MgZn4O5 (space group I-4m2); PBEsol; theoretical widest gap near the Fermi level: 0.994 eV; theoretical gap between filled and empty levels: 0.994 eV; vs measured: Zn0.8Mg0.2O (alloy, wurtzite, P63mc): optical gap = 3.75 eV (film, 300 K, nominal composition, Mg fraction 0.1725 by EDX, Tauc plot of absorption)
HfVO4 (space group Cmmm, #65); HSEsol; magnetic moment: 0.17 μB per atom
Ge2SnSiO8 (space group P1, #1); PBEsol; electron effective mass: 0.58 electron masses
hcp Mg (space group P63/mmc, #194); PBEsol; volume: 22.5 Å³ per atom; vs measured: volume = 23.24 Å³/atom (diffraction)
Pb2Pt2S3Se5, two-dimensional crystal; HSE03; theoretical band gap: 0.92 eV
(0001) ordered Mg0.75Cd0.25 surface (space group P63/mmc, #194), slab thickness = 5.1 Å; PBE; surface energy: 0.56 J/m²
Ca2Pd3Ge (space group R-3m, #166), V_Ca⁰ defect, relative to the pure elements, supercell of 24 atoms; MACE-MPA-0 (machine-learned potential); formation energy: 1.50 eV
(10-10) NiAs-type BiNi surface, slab thickness = 7.1 Å; PW91; work function: 4.29 eV